At the PET-MAD-S 1.6 (machine-learned potential) level, a sheet of InGaS2 (+1% biaxial strain in its plane) shows an energy relative to the unstrained structure of 1.749 meV per atom and a mean normal membrane stress (tension positive) of 0.908 N/m.
At the DFT (PBEsol) level, NbZr3O8 (space group P-4m2) (at 3 GPa) shows a unit-cell parameter a of 3.559 Å, a c-axis length of 10.16 Å, a density of 6.380 g cm⁻³, an average nearest-neighbor distance of 2.067 Å, a minimum first-shell coordination distance d_min of O of 2.044 Å and a largest O–ligand distance in the first coordination shell of 2.574 Å.
At the DFT (PBE) level, GaAlP2 (space group P-4m2) (-0.8% uniaxial strain along [100]) shows a c-axis length of 5.520 Å, a density of 3.170 g cm⁻³, an average nearest-neighbor distance of 2.377 Å, a minimum first-shell coordination distance d_min of Al of 2.374 Å, a largest Al–ligand distance in the first coordination shell of 2.380 Å and an average lateral strain of 0.184 %.
At the PBE+D3(BJ) level, In2Sb2SeTe5 (space group Cm) shows a unit-cell parameter a of 19.59 Å, a b of 4.225 Å, a c-axis length of 7.284 Å, a density of 6.612 g cm⁻³, an average nearest-neighbor distance of 2.915 Å and a conventional unit cell angle β of 97.49 degrees.
According to PET-MAD-S 1.6 (machine-learned potential), InAl2P2N (space group P3m1) has a formation energy per atom of -0.4 eV atom⁻¹.
At the DFT (r2SCAN) level, NaLiSb2Se4 (space group Pmm2) (remark: doubtful) shows an electron band mass of 0.06 m_0.
At the WC level, Ag2NiSn (space group Pm) (remark: doubtful: it includes the strain energy of another functional's geometry) shows a formation energy per atom of 0.0 eV atom⁻¹.
Experimentally, BaMg4Si3 (P4/mmm) has a volume of 22.90 Å³/atom (293 K, diffraction). At the DFT (PBEsol) level, BaMg4Si3 (space group P4/mmm) shows a V/N of 22 A^3/atom.
Experiment gives unstrained CuCl (F-43m) a band gap of 3.4 eV (direct). According to hybrid DFT (HSE06), nantokite (cuprous chloride) (-1% uniaxial strain along [001]) has a calculated minimum direct band gap of 2.435 eV.
At the DFT (r2SCAN) level, B4N3P (space group Cm) (-1.5% biaxial strain in the (001) plane) shows a V/N of 7 A^3/atom.
According to GFN1-xTB (tight binding), Ti2CN (space group Pmm2) (+0.8% uniaxial strain along [010]) has a V/N of 10 A^3/atom.
According to DFT (PBEsol), a sheet of calcium hydride bromide has a calculated bandgap of 4.1 eV.
According to PBEsol+U, spinel cadmium thiochromite (space group Fd-3m) (spins alternating (001) planes) (remark: doubtful: it includes the strain energy of another functional's geometry) has an energy referenced to the state obtained from a ferromagnetic (FM) initial guess of 54.74 meV per Cr atom.
According to HSE06@PBE, zirconium(IV) chloride (space group P2/c) (+1.5% shear strain between [010] and [001]) has a calculated minimum direct band gap of 5.195 eV.
At the DFT (PBE) level, manganese nickel nitride (space group P4/mmm) (remark: doubtful: it includes the strain energy of another functional's geometry) shows a formation energy per atom of -0.1 eV atom⁻¹.
According to rSCAN, Au2AgSn (space group P-6m2) has a formation energy per atom of 0.0 eV atom⁻¹.
At the hybrid DFT (HSE06) level, H12CuSnN2O6 (space group P-1) (-1.5% biaxial strain in the (100) plane) shows a largest local spin magnetic moment μ_spin of 0.710 μB.
According to HSEsol, a sheet of cadmium(II) iodide has an ionisation energy of 7.0 eV.
At the DFT (PBEsol) level, Cr3Se4 (space group C2/m) (spins alternating (010) planes) shows a V/N of 18 A^3/atom.
At the DFT (PBE) level, Cu2ZrP2 (space group P-3m1) shows a DOS near EF (about ±0.2 eV) of 0.142 states/eV per atom.
According to DFT (PBEsol), Fe7Co (space group Im-3m) has a formation energy per atom of 0.0 eV atom⁻¹.
At the DFT (PBE) level, Ge7Si (space group P3m1) shows a modulus of rigidity (Hill average) of 45.59 GPa, a polycrystalline Young's modulus (Hill) of 109.6 GPa, a C11 of 127.2 GPa, a C12 of 32.62 GPa, a C13 of 23.42 GPa and a C33 of 137.4 GPa.
At the DFT (r2SCAN) level, CaHgGeSe3 (space group P-6) (remark: without LO-TO splitting) shows a highest Γ-point phonon frequency of 322 cm⁻¹.
At the PET-MAD-S 1.6 (machine-learned potential) level, InGaPSb (space group P3m1) (on the lattice of InAlPSb) shows a lowest ω_opt(Γ) (< 0 if imaginary) of 53.09 cm⁻¹.
According to Stillinger-Weber (force field), Cd3HgZnS5 (space group Cm) has a modulus of rigidity (Hill average) of 33.31 GPa, a polycrystalline Young's modulus (Hill) of 85.27 GPa, an isotropic Poisson ratio (VRH) of 0.280, a longitudinal acoustic velocity (polycrystalline average) of 4.524 km s⁻¹, a transverse sound velocity vt of the polycrystalline aggregate of 2.501 km s⁻¹ and a θD from elastic constants of 288.4 K.
At the DFT (PBEsol) level, Sn2PbSi5 (space group P-42m) (on the lattice of Sn2GeSi5) shows a C44 of 48.26 GPa, an isotropic Poisson ratio (VRH) of 0.317, a longitudinal acoustic velocity (polycrystalline average) of 5.233 km s⁻¹, a transverse sound velocity vt of the polycrystalline aggregate of 2.707 km s⁻¹ and a θD from elastic constants of 314.5 K.
At the MACE-MPA-0 (machine-learned potential) level, Ag2CuIn (space group I-4m2) shows a V/N of 17 A^3/atom.
At the PBE+D3 level, SnSiO4 (space group Cmmm) (+0.8% uniaxial strain along [100]) shows an energy relative to the unstrained structure of 0.811 meV per atom and a uniaxial stress σ (positive in tension) of 3.132 GPa.
At the DFT (LDA) level, strontium gallium tantalate (space group P4/mbm) (remark: doubtful: it includes the strain energy of another functional's geometry) shows a relative energy E_rel (reference: I4/m ordering) of 25.55 meV per atom.
In experiments on SiC (phase not stated), the density is 3.2 g/cm³ (fiber). At the DFT (PBEsol) level, carborundum (space group P3m1) shows a density of 3.101 g cm⁻³, an average nearest-neighbor distance of 1.807 Å, a unit-cell parameter a of 2.834 Å, a c-axis length of 12.35 Å and an average nearest-neighbor distance at the 4-coordinate C site of 1.755 Å.
At the DFT (PBE) level, SrLa2ZrO6 (space group P2_1/c) shows an electron band mass of 1.04 m_0.
According to PET-OMAD-S (machine-learned potential), AuSbTe2 (space group R3m) (-3% biaxial strain in the (11-20) plane) has a V/N of 26 A^3/atom.